Computed values

Formula & Space group & System & Theory & Mean atomic volume [Å^3/atom] & experiment \\
\hline
BeF$_{2}$ & I-42d, #122 & - & DFT (PBEsol) & 13.2 & BeF2 (P6222): volume 12.43 Å³/atom (diffraction) \\
InAlB$_{2}$P$_{4}$ & Pm, #6 & - & DFT (PBEsol) & 16.8 & - \\
ordered Ge$_{0.25}$Sn$_{0.75}$O & Amm2, #38 & - & rVV10 & 17.9 & - \\
K$_{2}$Tl$_{3}$InBr$_{6}$ & C2, #5 & - & hybrid DFT (HSE06) & 37.9 & - \\
ordered Cd$_{0.5}$Hg$_{0.5}$Te & R3m, #160 & - & DFT (LDA) & 33.4 & - \\
CdZnIn$_{4}$O$_{8}$ & R3m, #160 & +0.8% biaxial strain in the (0001) plane & MACE-MPA-0 (machine-learned potential) & 14.0 & - \\
InBiO$_{4}$ & Cmmm, #65 & +1.5% biaxial strain in the (001) plane & HISS & 13.1 & - \\
WZ AlAs & - & - & SG4 & 22.7 & AlAs (F-43m): volume 22.67 Å³/atom (diffraction) \\
SrMn2C2 & I4/mmm & - & MACE-MPA-0 (machine-learned potential) & 13.5 & - \\
In$_{2}$GaTe$_{2}$Se & P-3m1, #164 & +3% biaxial strain in the (11-20) plane & optPBE-vdW & 29.4 & - \\
zircon LuVO$_{4}$ & - & +1.2% uniaxial strain along [001] & DFT (PBEsol) & 12.7 & unstrained LuVO4 (I41/amd): volume 12.80 Å³/atom (298 K, diffraction) \\
Sr$_{2}$MoWO$_{6}$ & P-1, #2 & - & BEEF-vdW & 13.1 & - \\
CdZn$_{4}$S$_{3}$Te$_{2}$ & R3m, #160 & -0.75% biaxial strain in the (11-20) plane & hybrid DFT (HSE06) & 24.4 & - \\
In$_{3}$GaP$_{3}$As & Cm, #8 & - & hybrid DFT (HSE06) & 24.9 & - \\
chalcopyrite CuInSe2 & I-42d & at 2 GPa & DFT (PBEsol) & 23.4 & CuInSe2 (I-42d) at ambient pressure: volume 24.30 Å³/atom (293 K, diffraction) \\
AgCd$_{2}$GaO$_{4}$ & I-42m, #121 & - & DFT (PBEsol) & 14.7 & - \\
YRhH$_{6}$ & R-3m, #166 & - & DFT (PBEsol) & 7.9 & - \\
AgCuSb & F-43m & - & rSCAN & 19.5 & - \\
KRb2TeF & P4/mmm & - & DFT (r2SCAN) & 32.3 & - \\
YScInN$_{3}$ & Imm2, #44 & -0.5% biaxial strain in the (001) plane & DFT (r2SCAN) & 12.9 & - \\
stannite Cu$_{2}$CdSiTe$_{4}$ & I-42m, #121 & +1% biaxial strain in the (110) plane & DFT (r2SCAN) & 28.4 & - \\
ordered Ga$_{0.5}$Al$_{0.5}$As & Pmc2$_{1}$, #26 & - & MS1 & 23.1 & - \\
Co2CuAl & Fm-3m & - & DFT (r2SCAN) & 11.3 & - \\
NaSrScF$_{6}$ & P312, #149 & - & optB88-vdW & 15.7 & - \\
LaScIn$_{2}$O$_{6}$ & R-3, #148 & +1.6% uniaxial strain along [11-20] & SevenNet-l3i5+D3(BJ) (machine-learned potential) & 15.3 & - \\
rock-salt ZrC & - & - & DFT (r2SCAN) & 13.1 & volume 12.98 Å³/atom (298 K, diffraction) \\
Ti$_{3}$Ni & P4/mmm, #123 & - & DFT (r2SCAN) & 15.1 & - \\
ScIr2NiB & P4/mmm & - & HSEsol & 12.8 & - \\
MgHgZn$_{2}$Te$_{4}$ & P3m1, #156 & -1% biaxial strain in the (0001) plane & DFT (PBEsol) & 30.4 & - \\
Re3Si4 & I4/mmm & at 8 GPa & HISS+SOC & 12.4 & - \\
LiAgCdSiSe3Te & P1 & - & optB88-vdW & 26.9 & - \\
InGa$_{5}$BAs$_{7}$ & R3m, #160 & +3% uniaxial strain along [0001] & HISS & 22.3 & - \\